Within rVV10, MoTa2Se4Te2 (P3m1, No. 156) (under biaxial strain of +4.5% in the (0001) plane) is found to have a calculated band gap of 0.00 eV.

Within DFT-PBEsol, ordered Sn2CdS1.5Te1.5 (P2/m, No. 10) (at the lattice parameters of Sn4Ge2S3Te3) is found to have a calculated band gap of 0.00 eV.

Within N12, AlBiCu2Se4 (I-42m, No. 121) is found to have a calculated band gap of 0.34 eV.

MnSe (P63/mmc, No. 194) (AFM ↑↓↑↓) was studied in DFT (r2SCAN) (remark: doubtful: it relaxed to a cell whose proportions differ from the given one's by over 8%), where its calculated band gap equals 1.31 eV. When MnSe (NaCl type, Fm-3m) is measured, the band gap is 2.5 eV.

Zr6Hf2ON (Fm-3m, No. 225) (uniaxial strain ∥ [110]: -1%) was studied in DFT-PBEsol, where its calculated band gap equals 0.00 eV.

Within WC, Zr2Hf2CN3 (P3m1, No. 156) (under biaxial strain of +3% in the (0001) plane) is found to have a calculated band gap of 0.00 eV.

Within DD-PBE0, Mg3P2 (C2/m) is found to have a calculated band gap of 1.96 eV. Experiment gives Mg3P2 (Ia-3) a band gap of 1.6 eV (approximate value).

Within LAK, CuO (P42/mmc, No. 131) (+1.5% shear deformation between [001] and [100]) is found to have a calculated band gap of 0.00 eV.

cyclohexasulfur (S) (external pressure of 2 GPa) was studied in HSE06+D3, where its calculated band gap equals 3.10 eV. When S (native sulfur, Fddd) at ambient pressure is measured, the band gap is 2.6 eV (approximate).

α-SnO (P4/nmm, No. 129) was studied in HSE06+D3(BJ), where its calculated band gap equals 0.34 eV. When it is measured, the band gap is 0.7 eV.

Within r²SCAN+rVV10, Ga4Al2SbPAs4 (Cm, No. 8) is found to have a calculated band gap of 1.10 eV.

Within hybrid DFT (HSE06), CdLi2Co6Si3 (Cmmm, No. 65) is found to have a calculated band gap of 0.00 eV.

Within hybrid DFT (HSE06), K2TeI6 (I4/m) is found to have a calculated band gap of 2.28 eV. When K2TeI6 (P21/c) is measured, the optical gap is 1.38 eV (optical).

Within vdW-DF, Cu2AuS2 (I4/mmm, No. 139) is found to have a calculated band gap of 0.00 eV.

Within DFT (r2SCAN), NbTiO4 (I-4m2, No. 119) (at the lattice parameters of TiVO4) is found to have a calculated band gap of 0.00 eV.

FePtCaGe2 (I-4m2, No. 119) (at the lattice parameters of CaCuFeGe2) was studied in DFT (r2SCAN), where its calculated band gap equals 0.00 eV.

Within hybrid DFT (HSE06), orthorhombic AlKO2 (under biaxial strain of -1.6% in the (001) plane) is found to have a calculated band gap of 6.00 eV.

C2H6IN (Pbca, No. 61) was studied in optB88-vdW, where its calculated band gap equals 1.75 eV.

NaP3O8 (C2/m, No. 12) (uniaxial strain ∥ [001]: -1%) was studied in optB88-vdW, where its calculated band gap equals 4.90 eV.

Li2O (P42/mnm, No. 136) was studied in DD-PBE0, where its calculated band gap equals 6.66 eV. When Li2O (Fm-3m) is measured, the band gap is 8.0 eV (single crystal).

TaLaBa2O6 (R-3, No. 148) (uniaxial strain ∥ [1-100]: +1.5%) was studied in evGW0@r²SCAN (remark: doubtful: the cells may differ in a second way, such as a distortion that only some of them made, so their differences needn't come from the stated change), where its calculated band gap equals 5.36 eV.

Within hybrid DFT (HSE06), Bi2ZrNb3P2 (P3m1, No. 156) is found to have a calculated band gap of 0.00 eV.

V2Sc (P6/mmm, No. 191) (under biaxial strain of +3% in the (0001) plane) was studied in PBEsol+DMFT, where its calculated band gap equals 0.00 eV.

rutile MoO2 was studied in AM05, where its calculated band gap equals 0.00 eV.